| Crystal | Symmetry | Case | Theory | Remark | Result | lab value |
|---|---|---|---|---|---|---|
| Mo3ReS8 | Pmm2 | +1% uniaxial strain along [100] | PBE+D3(BJ) | - | density of states N(E) averaged over approximately E<sub>F</sub> ± 0.4 eV 0.251 states/eV per atom; ΔE vs. the undeformed cell 0.835 meV per atom; applied uniaxial stress (σ > 0 for tension) 1.675 GPa | - |
| hexagonal InGaO3 | P63/mmc | - | DFT-r2SCAN | - | mean atomic volume 11.5 Å3/atom | volume = 11.42 Å³/atom (diffraction) |
| beta-GaS | P63/mmc | +1.5% biaxial strain in the (0001) plane | PET-MAD-S 1.6+D3(BJ) (machine-learned potential) | without LO-TO splitting | top zone-centre optical mode 357 cm^-1 | unstrained GaS (β, P63/mmc): highest zone-centre phonon = 357.6 cm⁻¹ (298 K, A1g mode, Raman) |
| cubic In<sub>2</sub>Cu | Fm-3m | - | PET-OMat-S (machine-learned potential) | - | G<sub>Hill</sub> 21.99 GPa; VRH-averaged elastic modulus E 58.26 GPa; single-crystal elastic constant C11 84.79 GPa; single-crystal elastic constant C12 40.75 GPa; single-crystal elastic constant C44 21.97 GPa; ν<sub>VRH</sub> 0.325 | - |